We ran r2SCAN+U on BaCo3(P2O7)2 in P21/c and found that its conduction-band density-of-states effective mass is 26 mₑ, its NC (300 K) is 3.3e+21 cm^-3, its spacing of the two lowest conduction bands in the spin channel of the CBM is 0.01 eV, its effective mass of a hole (m*h) is 12 mₑ, its hole density-of-states effective mass is 7.5 mₑ and its effective density of states at the valence band edge at room temperature is 5.1e+20 cm^-3.
We ran r2SCAN+rVV10 on intermetallic RaSr₂Bi₂ in No. 164 and found that its conduction-band density-of-states effective mass is 0.14 mₑ, its NC (300 K) is 1.3e+18 cm^-3, its energy distance from the lowest conduction band to the next is 1.01 eV, its effective mass of a hole (m*h) is 1.1 mₑ, its hole density-of-states effective mass is 2.6 mₑ and its effective density of states at the valence band edge at room temperature is 1.1e+20 cm^-3.
We ran r2SCAN meta-GGA on CsClF₆ in No. 166 and found that its conduction-band density-of-states effective mass is 5.0 mₑ, its NC (300 K) is 2.8e+20 cm^-3, its energy distance from the lowest conduction band to the next is 0.09 eV, its effective mass of a hole (m*h) is 8.5 mₑ, its hole density-of-states effective mass is 21 mₑ and its effective density of states at the valence band edge at room temperature is 2.4e+21 cm^-3.
We ran r2SCAN+U on cesium uranium chloride (CsUCl₆) in No. 166 and found that its conduction-band density-of-states effective mass is 13 mₑ, its NC (300 K) is 1.2e+21 cm^-3, its spacing of the two lowest conduction bands in the spin channel of the CBM is 0.00 eV, its hole density-of-states effective mass is 26 mₑ, its effective density of states at the valence band edge at room temperature is 3.4e+21 cm^-3 and its splitting between the top valence band and the next same-spin band is 0.17 eV.
We ran r2SCAN+U on magnesium zinc nickel oxide (Mg₂ZnNiO₄) in No. 10 and found that its conduction-band density-of-states effective mass is 0.33 mₑ, its NC (300 K) is 4.7e+18 cm^-3, its spacing of the two lowest conduction bands in the spin channel of the CBM is 0.23 eV, its effective mass of a hole (m*h) is 2.0 mₑ, its hole density-of-states effective mass is 2.8 mₑ and its effective density of states at the valence band edge at room temperature is 1.2e+20 cm^-3.
When Rb₂Zn₂OS₂ in No. 12 is calculated with r2SCAN meta-GGA, the conduction-band density-of-states effective mass is 0.29 mₑ, the NC (300 K) is 3.9e+18 cm^-3, the energy distance from the lowest conduction band to the next is 1.09 eV, the effective mass of a hole (m*h) is 1.3 mₑ, the hole density-of-states effective mass is 2.2 mₑ and the effective density of states at the valence band edge at room temperature is 8.1e+19 cm^-3.
When SrRuSbO₆ in No. 149 is calculated with r2SCAN meta-GGA, the conduction-band density-of-states effective mass is 8.2 mₑ, the NC (300 K) is 5.9e+20 cm^-3, the spacing of the two lowest conduction bands in the spin channel of the CBM is 0.27 eV, the effective mass of a hole (m*h) is 8.6 mₑ, the hole density-of-states effective mass is 11 mₑ and the effective density of states at the valence band edge at room temperature is 9.4e+20 cm^-3.
When BiAu5S4 in P-1 is calculated with r2SCAN meta-GGA, the conduction-band density-of-states effective mass is 0.67 mₑ, the NC (300 K) is 1.4e+19 cm^-3, the energy distance from the lowest conduction band to the next is 0.33 eV, the effective mass of a hole (m*h) is 0.72 mₑ, the hole density-of-states effective mass is 0.82 mₑ and the effective density of states at the valence band edge at room temperature is 1.9e+19 cm^-3.
When dicalcium hexaborate in No. 14 is calculated with r2SCAN meta-GGA, the conduction-band density-of-states effective mass is 0.67 mₑ, the NC (300 K) is 1.4e+19 cm^-3, the energy distance from the lowest conduction band to the next is 0.46 eV, the effective mass of a hole (m*h) is 4.3 mₑ, the hole density-of-states effective mass is 6.7 mₑ and the effective density of states at the valence band edge at room temperature is 4.3e+20 cm^-3.
We ran r2SCAN+rVV10 on strontium bismuth selenide (SrBi₂Se₄) in No. 166 and found that its conduction-band density-of-states effective mass is 0.29 mₑ, its NC (300 K) is 4e+18 cm^-3, its energy distance from the lowest conduction band to the next is 0.32 eV, its effective mass of a hole (m*h) is 0.72 mₑ, its hole density-of-states effective mass is 0.71 mₑ and its effective density of states at the valence band edge at room temperature is 1.5e+19 cm^-3.
We ran r2SCAN+rVV10 on thallium cerium selenide (TlCeSe₂) in No. 166 and found that its conduction-band density-of-states effective mass is 18 mₑ, its NC (300 K) is 1.9e+21 cm^-3, its spacing of the two lowest conduction bands in the spin channel of the CBM is 0.00 eV, its hole density-of-states effective mass is 26 mₑ, its effective density of states at the valence band edge at room temperature is 3.4e+21 cm^-3 and its splitting between the top valence band and the next same-spin band is 0.61 eV.
When TlCaSeCl in No. 160 is calculated with r2SCAN+rVV10, the conduction-band density-of-states effective mass is 2.7 mₑ, the NC (300 K) is 1.1e+20 cm^-3, the energy distance from the lowest conduction band to the next is 0.89 eV, the effective mass of a hole (m*h) is 0.83 mₑ, the hole density-of-states effective mass is 0.99 mₑ and the effective density of states at the valence band edge at room temperature is 2.5e+19 cm^-3.
When Na3Sm2SbTe6 in C2/m is calculated with r2SCAN+rVV10, the conduction-band density-of-states effective mass is 2.2 mₑ, the NC (300 K) is 8.2e+19 cm^-3, the energy distance from the lowest conduction band to the next is 0.05 eV, the effective mass of a hole (m*h) is 1.0 mₑ, the hole density-of-states effective mass is 3.5 mₑ and the effective density of states at the valence band edge at room temperature is 1.6e+20 cm^-3.
We ran r2SCAN+rVV10 on barium lanthanum manganese selenide (Ba₂LaMnSe₅) in No. 36 and found that its conduction-band density-of-states effective mass is 5.1 mₑ, its NC (300 K) is 2.9e+20 cm^-3, its spacing of the two lowest conduction bands in the spin channel of the CBM is 0.00 eV, its effective mass of a hole (m*h) is 4.3 mₑ, its hole density-of-states effective mass is 9.3 mₑ and its effective density of states at the valence band edge at room temperature is 7.1e+20 cm^-3.
We ran r2SCAN+rVV10 on Rb₂CuSbCl₆ in No. 225 and found that its conduction-band density-of-states effective mass is 0.95 mₑ, its NC (300 K) is 2.3e+19 cm^-3, its energy distance from the lowest conduction band to the next is 1.96 eV, its effective mass of a hole (m*h) is 0.43 mₑ, its hole density-of-states effective mass is 1.1 mₑ and its effective density of states at the valence band edge at room temperature is 3.1e+19 cm^-3.
We ran r2SCAN+rVV10 on C₂₂H₄₀N₁₀O₈ in No. 2 and found that its conduction-band density-of-states effective mass is 7.5 mₑ, its NC (300 K) is 5.2e+20 cm^-3, its energy distance from the lowest conduction band to the next is 0.00 eV, its effective mass of a hole (m*h) is 33 mₑ, its hole density-of-states effective mass is 17 mₑ and its effective density of states at the valence band edge at room temperature is 1.8e+21 cm^-3.
We ran r2SCAN+rVV10 on gallium uranium bromide (Ga₂UBr₈) in No. 12 and found that its conduction-band density-of-states effective mass is 4.6 mₑ, its NC (300 K) is 2.5e+20 cm^-3, its spacing of the two lowest conduction bands in the spin channel of the CBM is 0.04 eV, its separation between the spin-up and spin-down conduction band minima is 0.87 eV, its hole density-of-states effective mass is 15 mₑ and its effective density of states at the valence band edge at room temperature is 1.4e+21 cm^-3.
We ran r2SCAN+rVV10 on C₃H₇BaN₃O₃S₃ in No. 14 and found that its conduction-band density-of-states effective mass is 5.3 mₑ, its NC (300 K) is 3e+20 cm^-3, its energy distance from the lowest conduction band to the next is 0.00 eV, its effective mass of a hole (m*h) is 3.7 mₑ, its hole density-of-states effective mass is 3.4 mₑ and its effective density of states at the valence band edge at room temperature is 1.6e+20 cm^-3.
When calcium actinium plutonium nitride (Ca₃Ac₂PuN₆) in No. 12 is calculated with r2SCAN meta-GGA, the conduction-band density-of-states effective mass is 6.6 mₑ, the NC (300 K) is 4.2e+20 cm^-3, the spacing of the two lowest conduction bands in the spin channel of the CBM is 0.07 eV, the effective mass of a hole (m*h) is 4.4 mₑ, the hole density-of-states effective mass is 5.3 mₑ and the effective density of states at the valence band edge at room temperature is 3e+20 cm^-3.
When C₁₆H₁₄CdN₄O₂Se₂ in No. 14 is calculated with r2SCAN+rVV10, the conduction-band density-of-states effective mass is 2.8 mₑ, the NC (300 K) is 1.2e+20 cm^-3, the energy distance from the lowest conduction band to the next is 0.00 eV, the effective mass of a hole (m*h) is 8.6 mₑ, the hole density-of-states effective mass is 6.6 mₑ and the effective density of states at the valence band edge at room temperature is 4.3e+20 cm^-3.
We ran r2SCAN meta-GGA on CaTi2SnO6 in Amm2 and found that its conduction-band density-of-states effective mass is 2.6 mₑ, its NC (300 K) is 1.1e+20 cm^-3, its energy distance from the lowest conduction band to the next is 1.03 eV, its effective mass of a hole (m*h) is 1.3 mₑ, its hole density-of-states effective mass is 2.2 mₑ and its effective density of states at the valence band edge at room temperature is 8.3e+19 cm^-3.
When KMgAlBr6 in P-31c is calculated with r2SCAN+rVV10, the conduction-band density-of-states effective mass is 0.51 mₑ, the NC (300 K) is 9.2e+18 cm^-3, the energy distance from the lowest conduction band to the next is 0.22 eV, the effective mass of a hole (m*h) is 4.0 mₑ, the hole density-of-states effective mass is 8.7 mₑ and the effective density of states at the valence band edge at room temperature is 6.4e+20 cm^-3.
We ran r2SCAN meta-GGA on RaLaZnRuO₆ in No. 8 and found that its conduction-band density-of-states effective mass is 4.6 mₑ, its NC (300 K) is 2.4e+20 cm^-3, its spacing of the two lowest conduction bands in the spin channel of the CBM is 0.03 eV, its effective mass of a hole (m*h) is 9.3 mₑ, its hole density-of-states effective mass is 15 mₑ and its effective density of states at the valence band edge at room temperature is 1.5e+21 cm^-3.
We ran r2SCAN meta-GGA on thallium strontium scandium oxide (TlSr₂ScO₅) in No. 46 and found that its conduction-band density-of-states effective mass is 0.57 mₑ, its NC (300 K) is 1.1e+19 cm^-3, its energy distance from the lowest conduction band to the next is 1.73 eV, its effective mass of a hole (m*h) is 1.3 mₑ, its hole density-of-states effective mass is 3.0 mₑ and its effective density of states at the valence band edge at room temperature is 1.3e+20 cm^-3.
We ran r2SCAN meta-GGA on ordered Sr₀.₅Ca₀.₅F₂ in No. 166 and found that its conduction-band density-of-states effective mass is 0.54 mₑ, its NC (300 K) is 1e+19 cm^-3, its energy distance from the lowest conduction band to the next is 2.21 eV, its effective mass of a hole (m*h) is 3.5 mₑ, its hole density-of-states effective mass is 9.3 mₑ and its effective density of states at the valence band edge at room temperature is 7.1e+20 cm^-3.
Measurements on CuAlO2 (R-3m) find a hole mass of 0.6 m_e (delafossite 3R, single crystal, in the basal plane, 300 K, ARPES). When delafossite CuAlO2 in R-3m is calculated with r2SCAN meta-GGA, the conduction-band density-of-states effective mass is 0.87 mₑ, the NC (300 K) is 2e+19 cm^-3, the energy distance from the lowest conduction band to the next is 4.42 eV, the effective mass of a hole (m*h) is 2.4 mₑ, the hole density-of-states effective mass is 18 mₑ and the effective density of states at the valence band edge at room temperature is 1.8e+21 cm^-3.
We ran r2SCAN meta-GGA on potassium actinium tin oxide (KAcSnO₄) in No. 107 and found that its conduction-band density-of-states effective mass is 0.41 mₑ, its NC (300 K) is 6.6e+18 cm^-3, its energy distance from the lowest conduction band to the next is 1.12 eV, its effective mass of a hole (m*h) is 3.2 mₑ, its hole density-of-states effective mass is 13 mₑ and its effective density of states at the valence band edge at room temperature is 1.2e+21 cm^-3.
We ran r2SCAN meta-GGA on calcium magnesium sulfide (Ca₂MgS₃) in No. 164 and found that its conduction-band density-of-states effective mass is 1.1 mₑ, its NC (300 K) is 3.1e+19 cm^-3, its energy distance from the lowest conduction band to the next is 1.61 eV, its effective mass of a hole (m*h) is 0.82 mₑ, its hole density-of-states effective mass is 0.84 mₑ and its effective density of states at the valence band edge at room temperature is 1.9e+19 cm^-3.
We ran r2SCAN+rVV10 on C₄H₄CdN₆S₄ in No. 15 and found that its conduction-band density-of-states effective mass is 3.3 mₑ, its NC (300 K) is 1.5e+20 cm^-3, its energy distance from the lowest conduction band to the next is 0.13 eV, its effective mass of a hole (m*h) is 5.1 mₑ, its hole density-of-states effective mass is 5.9 mₑ and its effective density of states at the valence band edge at room temperature is 3.6e+20 cm^-3.
We ran r2SCAN+rVV10 on francium indium bromide (Fr₂InBr₅) in No. 107 and found that its conduction-band density-of-states effective mass is 0.49 mₑ, its NC (300 K) is 8.7e+18 cm^-3, its energy distance from the lowest conduction band to the next is 1.81 eV, its effective mass of a hole (m*h) is 2.8 mₑ, its hole density-of-states effective mass is 4.7 mₑ and its effective density of states at the valence band edge at room temperature is 2.6e+20 cm^-3.
When barium zirconium titanium nitride (Ba₂ZrTiN₄) in No. 99 is calculated with r2SCAN meta-GGA, the conduction-band density-of-states effective mass is 1.1 mₑ, the NC (300 K) is 2.9e+19 cm^-3, the energy distance from the lowest conduction band to the next is 0.59 eV, the effective mass of a hole (m*h) is 0.69 mₑ, the hole density-of-states effective mass is 3.1 mₑ and the effective density of states at the valence band edge at room temperature is 1.4e+20 cm^-3.
We ran r2SCAN meta-GGA on SrCa₂Si₃O₉ in No. 2 and found that its conduction-band density-of-states effective mass is 0.47 mₑ, its NC (300 K) is 8e+18 cm^-3, its energy distance from the lowest conduction band to the next is 1.44 eV, its effective mass of a hole (m*h) is 3.2 mₑ, its hole density-of-states effective mass is 8.1 mₑ and its effective density of states at the valence band edge at room temperature is 5.8e+20 cm^-3.